- 3R-silver indium oxide: DFT-PBE cell volume per atom 15.4 Å3/atom [experiment: volume 14.63 Å³/atom (diffraction)]
- AlCo2Ag (P4/mmm): DFT-PBEsol volumetric mass density 8.352 g/cm^3, avg. NN distance r_NN 2.603 angstrom, length of lattice vector a 3.708 angstrom, c 3.654 angstrom, average distance from the Al site to its 12 nearest neighbors 2.609 angstrom
- scandium aluminum nitride (ScAl₂N₃) (I4̄m2, tetragonal), -1.5% uniaxial strain along [110]: DFT-PBEsol length of lattice vector a 3.187 angstrom, c 13.74 angstrom, volumetric mass density 3.355 g/cm^3, avg. NN distance r_NN 1.940 angstrom, minimum distance from Al to its nearest neighbors 1.915 angstrom, longest Al bond length in the first coordination shell 1.918 angstrom
- rock-salt SrS (Fm-3m), +0.5% uniaxial strain along [001]: DFT-PBEsol bulk elastic modulus 52 GPa [experiment: unstrained SrS (Fm-3m): bulk modulus 58 GPa]